| crystal | symmetry | case | theory | remark | result | experiment |
|---|---|---|---|---|---|---|
| Hg2PF | R3m | - | DFT (PBE) | - | DOS within ~0.2 eV of E_F 0.219 states/eV per atom; average electron speed at the Fermi level 4.831 10⁵ m/s | - |
| ordered Mg0.4Zn0.6O | R3m | under 3 GPa | DFT-LDA | - | conduction-band effective mass 0.24 m0 | - |
| SnSiC2 | P63mc | - | DFT (PBEsol) | - | softest optical mode frequency at q = 0 (negative if unstable) 82.68 cm⁻¹; mean high-frequency relative permittivity 8.363 | - |
| ordered Zr0.5Ti0.5CoP | P-4m2 | - | PET-OMat-S+D3(BJ) (machine-learned potential) | - | bulk modulus B 187 GPa | - |
| K4BeP2 | R-3m | - | DFT (PBEsol) | - | atomic volume 31.3 Å^3/atom | volume = 32.36 Å³/atom (diffraction) |
| ordered Ge0.5Si0.5O2 | P63 | ε_biax = -2% in the (0001) plane | DFT (PBE) | - | cell length a 5.034 Å; unit cell dimension c 8.999 Å; D_calc 2.770 g cm⁻³; ⟨d_NN⟩ 1.644 Å; smallest first-neighbour distance of oxygen 1.614 Å; longest O–neighbour distance in the first coordination sphere 1.749 Å | - |
| ordered In0.25Al0.75P0.5As0.5 | Pm | ε_biax = +0.8% in the (001) plane | DFT (PBE) | - | cell length a 7.059 Å; cell parameter along the b axis 4.078 Å; unit cell dimension c 7.004 Å; D_calc 3.562 g cm⁻³; ⟨d_NN⟩ 2.455 Å; smallest first-neighbour distance of aluminum 2.426 Å | - |
| Ag3GaO3 | R32 | - | DFT (r2SCAN) | - | D_calc 6.954 g cm⁻³; ⟨d_NN⟩ 1.959 Å; cell length a 10.81 Å; unit cell dimension c 3.123 Å; mean Ga-site bond distance (CN = 3) 1.776 Å | - |
| rock salt CaS | - | ε_biax = -1.2% in the (111) plane | GW (G0W0@PBE) | - | calculated band gap E_g 4.09 eV | unstrained CaS (Fm-3m): band gap = 4.41 eV |
| Fe3CoPtNi | P3m1 | - | DFT-LDA | - | atomic volume 11.2 Å^3/atom | - |
| AgTaO3 | Pm-3m | - | DFT (PBE) | - | directional harmonic mean hole mass ⟨1/m_h*⟩⁻¹ 1.666 m0 | - |
| rutile-type TaO2 | - | +1% biaxial strain in (001), no Poisson relaxation | DFT (r2SCAN) | - | ⟨d_NN⟩ 2.020 Å; smallest first-neighbour distance of oxygen 2.020 Å; longest O–neighbour distance in the first coordination sphere 2.093 Å | - |
| MgZnSe2 | P3m1 | +2.25% uniaxial strain along [0001], other dimensions held | HSE06@PBE | - | calculated E_g (direct) 2.540 eV | - |
| ordered W0.5Mo0.5Te2 | - | freestanding sheet | GLLB-SC | - | conduction-band effective mass 0.45 m0 | - |
| AuCuO4Cl2 | - | freestanding sheet | hybrid DFT (HSE06) | - | valence band maximum below the vacuum level 7.81 eV | - |
| Tl2Na2PBr | P4mm | - | DFT (PBE) | without LO-TO splitting | highest-frequency Γ mode without LO–TO splitting 233 cm⁻¹ | - |